Task: estimate the HSE06 result for Rb$_5$NaC$_2$O$_6$F$_2$ in Pm, No. 6.
Answer: m$_e$* 0.60 mₑ

Q: What does PBEsol give for PtNiGeSi in Pmm2, No. 25 (at 7.5 GPa)?
A: The N(E) within ~0.2 eV of E$_F$ is 0.237 states/eV per atom and the mean Fermi speed is 6.395 10⁵ m/s.

Q: What does HSE06 give for Cs$_2$NaCdF$_6$ in Fm-3m, No. 225 (+3.6% biaxial strain in the (001) plane) (remark: without LO-TO splitting)?
A: The highest Γ-point phonon frequency is 463 cm⁻¹.

Task: estimate the BEEF-vdW result for KYIn$_2$I$_3$Cl$_3$ in P1, No. 1.
Answer: cell volume per atom 41.8 Å³ per atom

Task: estimate the vdW-DF-cx result for YTiB4 in Immm (on the lattice of YZrB4).
Answer: N(E) within ~0.2 eV of E$_F$ 0.279 states/eV per atom

Q: What does r²SCAN+SOC give for VAu in P4/nmm, No. 129 (on the lattice of TiAu)?
A: The net spin moment is 0.51 μB per atom.

Q: What does M06-SX give for CaGa$_2$Te$_4$ in P-42m, No. 111?
A: The theoretical VBM–CBM gap is 1.40 eV.

Task: estimate the MACE-MPA-0 (machine-learned potential) result for BaCa$_3$O$_4$ in Cmmm, No. 65.
Answer: formation energy -2.86 eV atom⁻¹

Task: estimate the r2SCAN result for CaZrGe$_2$O$_7$ in C2, No. 5.
Answer: average distance from Ge to its 4 nearest neighbors 1.751 angstrom

Task: estimate the HSE06 result for NbCoGe in P63mc (remark: without LO-TO splitting).
Answer: highest Γ-point phonon frequency 316 cm⁻¹

Task: estimate the SevenNet-0 (machine-learned potential) result for K2Ca2BiAs in P4mm.
Answer: formation energy -0.74 eV atom⁻¹

Q: What does r2SCAN give for BaScSn in P4/nmm?
A: The theoretical VBM–CBM gap is 0.00 eV.

Task: estimate the PBEsol result for ZrSc$_2$Al$_9$ in P-3m1, No. 164.
Answer: aggregate shear-wave velocity V$_S$ 4.591 km/s and Debye temperature Θ$_D$ from the average sound velocity 588.3 K

Q: What does HSE06 give for scheelite-type calcium molybdate (+3% uniaxial strain along [110])?
A: The cell volume per atom is 13.3 Å³ per atom.
Measurements on unstrained CaMoO4 (I41/a) find a volume of 12.98 Å³/atom (diffraction).

Q: What does r2SCAN give for Mg2SnSiN4 in I-42m (at 4 GPa)?
A: The cell volume per atom is 11.8 Å³ per atom.

Q: What does PBEsol give for MgZn$_5$S$_4$Se$_2$ in P3m1, No. 156?
A: The cell volume per atom is 20.8 Å³ per atom.